First-principles data

When hexagonal TaSi2 is calculated with vdW-DF3-opt2, the lattice constant a is 4.792 Å and the lattice constant c is 6.583 Å. Experiment gives it a = 4.773, c = 6.552 Å (CrSi2 type).
We ran PBE+D3 on beta-Ti3Au in #223 and found that its net magnetic moment is 0.00 μB/atom.
When monoclinic Ca2AlTaO6 in #14 is calculated with r2SCAN0, the theoretical band gap is 7.06 eV.
When sperrylite (PtAs2) is calculated with optB88-vdW, the longitudinal speed of sound is 4.88 km/s, the transverse speed of sound is 2.84 km/s and the Debye temperature is 351 K. Measurements on PtAs2 (Pa-3) find a Debye temperature of 325 K (approximate).
We ran RPA on CdI2-type VCl2 (r2SCAN+U+rVV10 relaxed structure) (remark: from bcc V and Cl₂ molecules) and found that its formation energy is -1.53 eV/atom. In the lab, VCl2 (P-3m1) shows a formation enthalpy of -452 kJ/mol (298 K).
When γ(H)-Bi2MoO6 is calculated with r2SCAN0, the formation energy is -1.64 eV/atom.
We ran r2SCAN with independent particles and HSE06's gap, where absorption reaches 1 per μm on monoclinic KSi2P3 in #15 (geometry optimized with r2SCAN) (remark: by direct transitions alone, 0.81 eV above the indirect gap) and found that its theoretical optical gap is 2.49 eV.
When orthorhombic CaZn2 in #74 is calculated with SCAN, the elastic constant C33 is 78.6 GPa, the elastic constant C44 is 27.0 GPa and the elastic constant C66 is 18.4 GPa.
We ran LAK on B2 ScAg and found that its volume is 21.1 Å³/atom. Experimentally, it has a volume of 19.86 Å³/atom (diffraction).
We ran AM05 on Cu2ZnSnSe4 in I-42m and found that its formation energy is -0.36 eV/atom. Experimentally, Cu2ZnSnSe4 (I-4) has a formation enthalpy of -391.91 kJ/mol (298 K, calorimetry from elements).
When antifluorite Be2B is calculated with PET-OMAD, Reuss's bound at 300 K, on a structure that the potential relaxed and DFT didn't, the bulk modulus is 140 GPa. In experiments on Be2B (Fm-3m), the bulk modulus is 126 GPa (ceramic, ultrasonic velocity).
We ran vdW-DF2 on L21 Ni2VGa and found that its net magnetic moment is 0.00 μB/atom.
When cubic Ni2ZrAl in #225 is calculated with MS2, the spin moment of Ni is 0.42 μB.
We ran BEEF-vdW on lillianite (Pb3Bi2S6) and found that its formation energy is -0.49 eV/atom.
When orthorhombic VOCl in #59 is calculated with optB86b-vdW, the volume is 16.1 Å³/atom. When it is measured, the volume is 16.44 Å³/atom (diffraction).
We ran LDA on rhombohedral Sc3CrO6 in #148 (remark: without LO-TO splitting) and found that its highest zone-center phonon frequency is 698 cm-1.